Task: estimate the PBEsol result for InGaAlN3 (indium gallium aluminum nitride) (space group P3m1) (-1.5% equibiaxial strain in (0001)).
Answer: mean atomic volume 12.1 A^3/atom

When Sb (R-3m) is measured, the bulk modulus is 38.3 GPa (298 K, isothermal).
Q: What does PET-MAD-S 1.6 (machine-learned potential) give for simple cubic Sb?
A: The bulk modulus K is 53 GPa.

Task: estimate the HSE03 result for a free-standing 2D crystal of GeSb2Te4 (remark: doubtful).
Answer: IP 4.53 eV

Experiment gives GaN (P63mc) at ambient pressure a volume of 11.52 Å³/atom (diffraction).
Q: What does SevenNet-0 (machine-learned potential) give for zinc-blende GaN (at 4 GPa)?
A: The mean atomic volume is 11.5 A^3/atom.

Q: What does SevenNet-l3i5 (machine-learned potential) give for Rb2HgCrF6 (rubidium mercury chromium fluoride) (space group Fm-3m)?
A: The VRH shear modulus G is 9.36 GPa, the isotropic Young's modulus in the Voigt–Reuss–Hill (VRH) scheme is 25.83 GPa, the stiffness matrix element C11 is 73.54 GPa, the stiffness matrix element C12 is 16.92 GPa and the stiffness matrix element C44 is 3.46 GPa.

Q: What does SevenNet-0 (machine-learned potential) give for RbAgF3 (space group Pm-3m)?
A: The enthalpy of formation is -1.84 eV per atom.

Q: What does PBE+D3 give for Ga4PAsSb2 (space group Pm) (+2.4% [100] uniaxial strain)?
A: The total energy per atom referenced to zero strain is 3.095 meV/atom and the uniaxial stress (tension positive) is 1.626 GPa.

Q: What does PET-OMat-S (machine-learned potential) give for In5GaSb6 (space group C2/m) (+1.2% shear strain between [010] and [001])?
A: The total energy per atom referenced to zero strain is 0.057 meV/atom and the shear stress τ is 0.029 GPa.

Task: estimate the PBEsol result for CsGeI3 (space group R3m).
Answer: bulk modulus K 17 GPa

Task: estimate the rev-vdW-DF2 result for ordered WS0.5Te1.5 (space group P-3m1).
Answer: mass per unit volume 9.256 g/cm^3, mean NN distance 2.638 Å, lattice constant a 3.438 Å, c-axis lattice parameter 27.42 Å and average W-site bond length (6 nearest neighbors) 2.661 Å

Task: estimate the PBE result for SrZrGaSb (strontium zirconium gallium antimonide) (space group Amm2) (+1% [100] uniaxial strain).
Answer: d_max from Zr to its first coordination shell 2.980 Å and strain averaged over the two transverse directions -0.720 %

Q: What does PBE give for NbSnO4 (niobium tin oxide) (space group P2/c) (remark: doubtful: it includes the strain energy of another functional's geometry)?
A: The enthalpy of formation is -2.09 eV per atom.

Task: estimate the r2SCAN result for NiAs-type TiAs.
Answer: mean atomic volume 17.6 A^3/atom

Task: estimate the optB88-vdW result for AsAlN2 (space group P3m1).
Answer: lowest zone-center optical phonon frequency (negative if imaginary) 97.91 1/cm

Task: estimate the r2SCAN+SOC result for intermetallic Sc3HfCu8 (space group R3m) (in the unit cell of Sc3HfIr8).
Answer: average DOS within approximately ±0.4 eV of the Fermi level 0.820 states/eV per atom

In the lab, V2O5 (Pmmn) shows a formation enthalpy of -373 kcal/mol (298 K).
Q: What does PBE give for V2O5 (vanadium oxide) (space group I4/mmm) (remark: doubtful: it includes the strain energy of another functional's geometry)?
A: The enthalpy of formation is -2.13 eV per atom.

Q: What does r2SCAN give for ordered AlP0.5As0.5 (space group P3m1) (strained +3.6% in shear between [0001] and [1-100])?
A: The calculated energy gap is 1.95 eV.

Q: What does SCAN give for SnWS4 (tin tungsten sulfide) (space group P3m1) (remark: doubtful: it includes the strain energy of another functional's geometry)?
A: The enthalpy of formation is -0.39 eV per atom.

Q: What does PBEsol give for ZrHfCN (space group P4/mmm)?
A: The average DOS within approximately ±0.2 eV of the Fermi level is 0.233 states/eV per atom, the ⟨v_F⟩ is 8.537 10⁵ m/s, the VRH shear modulus G is 195.7 GPa, the isotropic Young's modulus in the Voigt–Reuss–Hill (VRH) scheme is 470.8 GPa, the stiffness matrix element C11 is 518.4 GPa and the stiffness matrix element C12 is 168.8 GPa.

Q: What does SevenNet-l3i5 (machine-learned potential) give for SrBaRu2O6 (strontium barium ruthenium oxide) (space group I-42m) (remark: without LO-TO splitting)?
A: The maximum zone-center phonon frequency (no LO-TO splitting) is 547 1/cm.

Task: estimate the PBE result for In6GaAs7 (space group R3m).
Answer: mean atomic volume 28.8 A^3/atom

Task: estimate the PBE result for AuBiV2O6 (space group Pmm2).
Answer: total magnetic moment per atom 0.14 μ_B/atom

Task: estimate the PBEsol result for RbNiFeAs2 (rubidium nickel iron arsenide) (space group I-4m2).
Answer: average DOS within approximately ±0.2 eV of the Fermi level 0.519 states/eV per atom

Q: What does PBEsol give for ordered In0.75Ga0.25Sb (space group P-43m)?
A: The enthalpy of formation is -0.09 eV per atom.

Task: estimate the PET-MAD-S 1.6 (machine-learned potential) result for L12 AuCu3 (space group Pm-3m) (strained +0.75% in shear between [110] and [001]).
Answer: total energy per atom referenced to zero strain 0.135 meV/atom and shear stress τ 0.465 GPa

Q: What does PBEsol give for ZrVC2 (zirconium vanadium carbide) (space group R-3m) (in the unit cell of ZrTaC2)?
A: The mean NN distance is 2.239 Å and the average V-site bond length (6 nearest neighbors) is 2.200 Å.

Task: estimate the rVV10 result for MgSnO2 (magnesium tin oxide) (space group P4mm).
Answer: reciprocal of the direction-averaged inverse hole effective mass 1.730 m₀

Task: estimate the revTPSS result for ordered CdSe0.5Te0.5 (space group Cm).
Answer: calculated minimum direct band gap 0.726 eV

Task: estimate the PBE+D3 result for SrSnO3 (space group R-3) (-2% uniaxial strain along [0001]).
Answer: total energy per atom referenced to zero strain 2.277 meV/atom and uniaxial stress (tension positive) -2.336 GPa

Q: What does PBEsol give for Zn5S3SeTe (space group R3m) (remark: doubtful: the gap is so narrow that the bands may be inverted)?
A: The electron effective mass is 0.11 m₀.

Q: What does PBE+U give for K4CoZn3F12 (space group Cmmm)?
A: The total magnetic moment per atom is 0.15 μ_B/atom.

Q: What does PBEsol give for GeSc2Se2Te2 (space group I-4m2)?
A: The mean atomic volume is 25.5 A^3/atom.